DFT results

Formula, Space group, System, Theory, Volume [Å³ per atom], experimental value
ordered W₀.₅Mo₀.₅N, Imm2, -, PET-OMAD-S (machine-learned potential), 10.0, -
Na₄TeO₅, P-1, pressure: 12 GPa, PET-OMat-S+D3(BJ) (machine-learned potential), 10.7, Na4TeO5 (P-1) at ambient pressure: volume = 11.88 Å³/atom (diffraction)
In2PN, P3m1, at 3 GPa, AM05, 19.9, -
Cd₂HgS₂Se, Cm, -, MACE-MPA-0 (machine-learned potential), 27.8, -
SrPbTi₂O₆, P4/mmm, pressure: 9 GPa, PBE, 11.8, -
Mo (molybdenum), -, -, PET-OMAD-S (machine-learned potential), 15.3, volume = 15.57 Å³/atom (diffraction)
TaSn₂Se₆, P-3m1, -, LDA, 23.2, -
MoCrB₈, C2/m, pressure: 3 GPa, PET-OMat-S (machine-learned potential), 7.9, -
ordered Sn₀.₃₇₅Ge₀.₆₂₅, Pm, pressure: 1 GPa, PBEsol, 26.7, -
Ni2MnGa, I4/mmm, +1.5% uniaxial strain along [100], PBEsol, 11.6, -
Ge₂Sb₂Se₅, P-3m1, -, rev-vdW-DF2, 25.1, -
TiVSi₄, P2/c, under uniaxial strain of +2% in the [100] direction, LDA, 13.0, -
MoNi, R-3m, -, PBEsol, 13.1, -
Ti₃MoN₂, Imm2, -, PBE, 12.6, -
ordered W₀.₅Mo₀.₅Se₁.₅Te₀.₅, P3m1, under uniaxial strain of -1.6% in the [0001] direction, PET-OMAD-S+D3(BJ) (machine-learned potential), 19.5, -
Pb₂SnTiO₆, Pmm2, -, LDA, 12.7, -